DFT results

Q: What does r2SCAN+D3(BJ)-ATM give for NbVS5 (space group P21/m)?
A: The volume is 18.7 Å³ per atom.

Q: What does r²SCAN give for a Ga-for-Si substitution in Ag₂In₂S₆Si (space group Cc) (on 1 of 4 sublattice sites)?
A: The lattice constant a is 12.35 Å, the cell length b is 7.142 Å, the c is 12.27 Å, the average distance from the dopant site to its 4 nearest neighbors is 2.250 Å and the relative change in mean atomic volume is 0.079 %.

Task: estimate the HISS result for the (001) face of BCa₂FN₂ (space group Pnma) (d_slab = 5.0 Å).
Answer: computed band gap 2.46 eV

Task: estimate the GGA-PBEsol result for AgBC₄NP₃ (space group R3m) (remark: doubtful: the cell and its end members may not have kept one structure).
Answer: ΔH_mix relative to AgBC₄N₄ (P4̄3m) and AgBC₄P₄ (P4̄3m) -24.48 meV/atom

Task: estimate the GGA-PBEsol result for the (100) face of Pd₇Ti (space group I4/mmm) (d_slab = 7.7 Å).
Answer: work function Φ 4.93 eV

Task: estimate the HSE result for the (101̄0) face of F₆Hg₂Nb (space group P3̄1m) (d_slab = 8.7 Å) (remark: doubtful: it includes the strain energy of another functional's geometry).
Answer: E_surf 0.12 J/m^2

Task: estimate the GGA-PBEsol result for a neutral Au-on-La antisite in La2PtAu3Al4 (space group P-4m2) (30-atom cell, from the pure elements).
Answer: defect formation enthalpy ΔHf 3.30 eV

Q: What does HSE give for C₄Nb₄Ti (space group I4/m)?
A: The D(E) averaged from about 0.4 eV below to about 0.4 eV above EF is 0.324 states/eV per atom.

Q: What does r2SCAN+rVV10 give for the (001) face of Co₅Ga₆Mn (space group Immm) (d_slab = 12.0 Å)?
A: The net magnetization is 0.65 μB/atom.

Task: estimate the GGA-PBEsol result for the (100) surface of SrBe2PAs (space group I4mm) (7.4 Å film) (remark: doubtful: the cells may differ in a second way, such as a distortion that only some of them made, so their differences needn't come from the stated change).
Answer: ionization energy 4.39 eV

Task: estimate the GW (G0W0 from PBEsol) result for a neutral S vacancy (site 2 of 5) in ordered Cd₀.₂Zn₀.₈S (space group Cm) (30-atom host supercell).
Answer: computed widest band gap in the vicinity of the Fermi level 2.725 eV and computed E_LUMO − E_HOMO 2.725 eV
As measured, Cd0.2Zn0.8S (alloy, F-43m) has a band gap of 3.25 eV (film, 190 nm, optical absorption).

Q: What does mBEEF give for a neutral Pd antisite on the Ti site in MoPdTi₂ (space group Fm3̄m) (32-atom host supercell)?
A: The D(E) averaged from about 0.4 eV below to about 0.4 eV above EF is 0.639 states/eV per atom.

Q: What does r²SCAN give for In₂IrZn (space group P6₃/mmc)?
A: The ΔHf is -0.23 eV per atom.

Task: estimate the DFT-LDA result for a neutral Ba vacancy in BaSnO3 (space group R-3) (40-atom cell).
Answer: computed widest band gap in the vicinity of the Fermi level 2.629 eV and computed E_LUMO − E_HOMO 0.000 eV
In the lab, undoped BaSnO3 (perovskite, Pm-3m) shows a band gap of 3.1 eV.

Task: estimate the r²SCAN result for a Na-for-Ge substitution in α-PbO2-type germania (on 1 of 16 sublattice sites).
Answer: total spin moment ms of the cell 3 μ_B and highest spin moment of any atom 0.581 μ_B

Task: estimate the GGA-PBEsol result for a thin (100)-oriented layer of dinickel silicide (ca. 8 Å thick, outermost nickel exchanged for platinum).
Answer: mean NN distance 2.248 Å, geometric thickness (center to center of the outermost atoms) 7.311 Å and distance from a substituent to the closest unsubstituted atom of the slab 2.347 Å

Q: What does GGA-PBEsol give for a thin (112̄0)-oriented layer of InNZr₂ (≈10-Å-thick layer with the outermost In substituted by Bi, indices in the ordered crystal's lattice basis)?
A: The work function Φ is 3.41 eV.

Task: estimate the PET-OMat-S (machine-learned potential) result for Zr4TiC4N (space group Imm2).
Answer: transverse elastic wave velocity in the polycrystal 4.962 km/s and Debye temperature from elastic constants 706.5 K

Q: What does HSE give for Cs₃Mg₄P₄Rb (space group I4mm)?
A: The volume is 28.9 Å³ per atom.

Q: What does DFT-LDA give for a neutral S antisite on the Te site (site 2 of 3) in Nb₂S₅Te₃W₂ (space group P3m1) (36-atom host supercell)?
A: The D(E) averaged from about 0.4 eV below to about 0.4 eV above EF is 0.453 states/eV per atom.

Q: What does GGA-PBEsol give for a neutral Ti-on-W antisite (next to 12 Ti and 2 W) in TiW (space group Pmmn) (32-atom cell)?
A: The D(E) averaged from about 0.4 eV below to about 0.4 eV above EF is 1.243 states/eV per atom.

Task: estimate the HSE result for AlIrLiTa (space group F4̄3m).
Answer: computed widest band gap in the vicinity of the Fermi level 1.059 eV and computed E_LUMO − E_HOMO 1.059 eV

Q: What does GGA-PBEsol give for a neutral Ba vacancy in double perovskite Ba₂IrLuO₆ (30-atom supercell, elemental reference states)?
A: The defect formation enthalpy ΔHf is 6.67 eV.

Task: estimate the r²SCAN result for the (001) face of F₆MoSr (space group Fm3̄m) (d_slab = 13.0 Å).
Answer: mean NN distance 2.000 Å, film thickness measured between the outermost atomic centers 12.59 Å and shortest interatomic distance 1.865 Å